Simulation summary

DFT-PBEsol run on beta′-MgAg (remark: without LO-TO splitting) finished: highest zone-center phonon = 208 cm⁻¹
optB88-vdW run on V₂CN (space group P6̄m2) (remark: without LO-TO splitting) finished: highest zone-center phonon = 684 cm⁻¹
MACE-MPA-0 (machine-learned potential) run on NbWCo₆ (space group P6̄m2) (remark: without LO-TO splitting) finished: highest zone-center phonon = 265 cm⁻¹
DFT-PBEsol run on CuPt-ordered InGaP2 (space group R3m) (remark: without LO-TO splitting) finished: highest zone-center phonon = 351 cm⁻¹; vs lab value: InGaP2 (alloy, F-43m): highest zone-centre phonon 372 cm⁻¹ (infrared transmission)
DFT-PBEsol run on B2 YAu (space group Pm3̄m) (remark: without LO-TO splitting) finished: highest zone-center phonon = 105 cm⁻¹
PET-OMat-S (machine-learned potential) run on hcp Ag (space group P63/mmc), at 1.5 GPa (remark: without LO-TO splitting) finished: highest zone-center phonon = 163 cm⁻¹
PBE+D3(BJ) run on antifluorite Li2Se (space group Fm-3m) (remark: without LO-TO splitting) finished: highest zone-center phonon = 386 cm⁻¹
DFT-PBEsol run on Cs2AgBiCl6 double perovskite (space group Fm-3m) (remark: without LO-TO splitting) finished: highest zone-center phonon = 274 cm⁻¹; vs lab value: highest zone-centre phonon 280 cm⁻¹ (single crystal, Raman spectroscopy at 532 nm)
PET-OMAD-S (machine-learned potential) run on InGaN₂ (space group P3m1), keeping the InAlN₂ lattice (remark: without LO-TO splitting) finished: highest zone-center phonon = 676 cm⁻¹
DFT-PBEsol run on A15 Nb₃Sb (remark: without LO-TO splitting) finished: highest zone-center phonon = 250 cm⁻¹; vs lab value: highest zone-centre phonon 257 cm⁻¹ (single crystal, 283 K, Raman scattering)
DFT-PBEsol run on InP (remark: without LO-TO splitting) finished: highest zone-center phonon = 296 cm⁻¹; vs lab value: highest zone-centre phonon 305 cm⁻¹ (zinc blende, single crystal, 300 K, Raman scattering)
DFT-PBEsol run on K2Te (space group Fm-3m), -1% uniaxial strain along [001] (remark: without LO-TO splitting) finished: highest zone-center phonon = 114 cm⁻¹
DFT-r2SCAN run on HfWSi (space group P3m1) (remark: without LO-TO splitting) finished: highest zone-center phonon = 433 cm⁻¹
MACE-MPA-0 (machine-learned potential) run on rock-salt TaC (space group Fm-3m), +1.6% biaxial strain in the (001) plane, other dimensions held (remark: without LO-TO splitting) finished: highest zone-center phonon = 425 cm⁻¹
DFT-PBEsol run on B2 RuAl (space group Pm3̄m), at 3 GPa (remark: without LO-TO splitting) finished: highest zone-center phonon = 331 cm⁻¹
DFT-PBEsol run on NiAs-type PtSn (space group P63/mmc), at 4 GPa (remark: without LO-TO splitting) finished: highest zone-center phonon = 200 cm⁻¹
DFT-r2SCAN run on NiCuAl (space group P3m1) (remark: without LO-TO splitting) finished: highest zone-center phonon = 350 cm⁻¹
PET-OMAD-S (machine-learned potential) run on NaNCO (space group R3m) (remark: without LO-TO splitting) finished: highest zone-center phonon = 2236 cm⁻¹
DFT-PBEsol run on NaCl-type SrO, biaxially strained by +2.25% in the (001) plane (remark: without LO-TO splitting) finished: highest zone-center phonon = 238 cm⁻¹; vs lab value: unstrained SrO (Fm-3m): highest zone-centre phonon 224.2 cm⁻¹ (TO mode)
PET-OMat-S (machine-learned potential) run on LuPd3 (space group Pm-3m) (remark: without LO-TO splitting) finished: highest zone-center phonon = 168 cm⁻¹
PET-MAD-S 1.6 (machine-learned potential) run on anti-NiAs-type NbN, biaxially strained by +1% in the (0001) plane (remark: without LO-TO splitting) finished: highest zone-center phonon = 660 cm⁻¹
DFT-PBEsol run on hcp Tc (space group P63/mmc) (remark: without LO-TO splitting) finished: highest zone-center phonon = 147 cm⁻¹
DFT-PBEsol run on chalcopyrite AgGaS₂ (remark: without LO-TO splitting) finished: highest zone-center phonon = 350 cm⁻¹; vs lab value: highest zone-centre phonon 368.3 cm⁻¹ (E(TO) mode)
DFT-PBEsol run on TiSi3C4 (space group P-4m2) (remark: without LO-TO splitting) finished: highest zone-center phonon = 856 cm⁻¹